Calculated properties

r2SCAN0 gives cubic perovskite O3SnTi a calculated electronic band gap of 2.96 eV. In the lab, O3SnTi (R-3) shows a band gap of 1.82 eV (powder, diffuse reflectance).
revTPSS predicts that Cr3Fe3Sn2 (P-6m2, #187) has a DOS within ~0.2 eV of EF of 0.630 states/eV per atom, a spin polarisation near the Fermi level of 24.96 % and a largest on-site spin moment of 2.296 Bohr magnetons.